Calculated properties

PET-OMat-S (machine-learned potential) gives cubic CaPb₃ (space group Pm-3m) ((001) plane strained biaxially by -1%) a total energy per atom referenced to zero strain of 0.406 meV/atom and a ⟨σ_∥⟩ (tension positive) of -0.211 GPa.
DFT (PBEsol) gives In2W3O12 (space group Pbcn) a volume per atom of 18.9 Å3/atom. In the lab, it shows a volume of 18.38 Å³/atom (diffraction).
PET-OMat-S (machine-learned potential) gives rhombohedral VNi₂Si₃ (space group R3m) (remark: without LO-TO splitting) an ω_max(Γ) of 358 cm⁻¹.
PET-OMat-S (machine-learned potential) gives beta′-TiCu₄ a lowest zone-centre optic mode frequency (negative when imaginary) of 152.5 cm⁻¹.